First-principles data

[GGA-PBE] CoNiSi4 (cobalt nickel silicide) (space group C2/m, No. 12), (100) surface plane, d_slab = 12.4 Å: specific surface energy = 1.3 J m-2
[r2SCAN+D3(BJ)+SOC] InGaZnO4 (indium gallium zinc oxide) (space group R3m, No. 160), neutral indium interstitial (In_{i}), 28-atom supercell: theoretical largest energy gap near the Fermi level = 0.806 eV, theoretical electronic gap between occupied and empty levels = 0.000 eV; vs experiment: undoped InGaZnO4 (R-3m): band gap 3.27 eV (powder, optical gap)